Ca2Bi5 (space group P4/mbm) was studied in r²SCAN, where its net moment equals 0.00 μB per atom.
Within PBE, monoclinic TlMnF4 (space group C2/c) is found to have a largest atomic moment of 3.18 μB, a magnetisation of 0.47 T and a lead of parallel spins over the best other order of 0.0 meV per magnetic atom. In the lab, TlMnF4 (phase not stated) shows an ordered moment of 3.13 μB (for Mn, 1.34 K, neutron powder diffraction).
monoclinic KIrTlH7 (space group Cm) was studied in r²SCAN, where its net moment equals 0.00 μB per atom.
Within r²SCAN, tetragonal RaOs2O6 (space group P4_12_12) is found to have an energy of formation of -1.65 eV per atom.
monoclinic Ag4Cl5F3 (space group Pm) was studied in r²SCAN (remark: the magnetic order is undecided), where its net moment equals 0.29 μB per atom.
Within r²SCAN, triclinic Cs3NiO2(O2)2 (space group P-1) is found to have a largest atomic moment of 0.68 μB, a magnetisation of 0.16 T and a lead of parallel spins over the best other order of 4 meV per magnetic atom.
Within r²SCAN, rhombohedral LiSn (space group R-3m) is found to have a net moment of 0.00 μB per atom.
Within r²SCAN, cubic K2TlBi (space group Fm-3m) is found to have an energy of formation of -0.33 eV per atom.
orthorhombic V5SnC3H (space group Pmn2_1) was studied in PBE, where its density equals 6.47 g/cm³, its energy above competing phases equals 21 meV/atom, its cohesive energy equals 6.01 eV/atom and its states at Fermi level equals 0.64 per eV per atom.
LuAcS3 (space group Pnma) was studied in r2SCAN+rVV10, where its volume equals 23.6 Å³ per atom.
Within r2SCAN+rVV10, triclinic RbAuBr3Cl (space group P-1) is found to have a density of 4.94 g/cm³, an energy above competing phases of -4 meV/atom and a cohesive energy of 2.67 eV/atom. Experiment gives RbAuBr3Cl (phase not stated) a density of 4.7 g/cm³ (pycnometry).
Within r2SCANh, Bi2MoO6 (space group Pca21) is found to have a calculated band gap of 3.19 eV. Experiment gives it a band gap of 2.74 eV (orthorhombic, powder, UV-vis diffuse reflectance).
Within r²SCAN, Z-phase CrNbN (spin-restricted) is found to have an energy of formation of -0.81 eV per atom.
orthorhombic Ba4Ni3O9 (space group Imm2) was studied in r2SCAN+U, where its density equals 6.34 g/cm³.
triclinic Hg2CdSe2Cl2 (space group P1) (spin-restricted) was studied in PBE, where its volume equals 30.3 Å³ per atom.
monoclinic Si3ON3H (space group P2_1) was studied in r²SCAN, where its density equals 2.53 g/cm³, its energy above competing phases equals 12 meV/atom and its cohesive energy equals 5.61 eV/atom.
Within r2SCAN+U, CuFe4CrO8 (space group C2/m) is found to have a largest atomic moment of 3.73 μB, a magnetisation of 0.24 T, a size of the spin polarisation at Fermi level of 100 % and a lead of parallel spins over the best other order of -153 meV per magnetic atom.
monoclinic cesium thallium trichloride (space group P2_1/c) was studied in r2SCAN+rVV10, where its share of Tl s in the valence edge equals 35 %.
orthorhombic Sm2CrN3 (space group Immm) was studied in PBE, where its bulk modulus equals 160 GPa.
Within r²SCAN, monoclinic OsO(PO4) (space group C2/c) is found to have a calculated least direct gap of 0.74 eV.
orthorhombic CsCuBr2 (space group Cmcm) was studied in r²SCAN, where its volume equals 31.2 Å³ per atom.
triclinic Co(NH3)(NH2)Cl (space group P1) was studied in r2SCAN+rVV10, where its energy of formation equals -0.48 eV per atom.
Within HSE06, orthorhombic ordered Cs0.5Rb0.5Se (space group Imm2) is found to have a calculated least direct gap of 2.42 eV.
Within HSEsol, tetragonal AgCuB2S4 (space group I-4) is found to have a calculated band gap of 2.79 eV.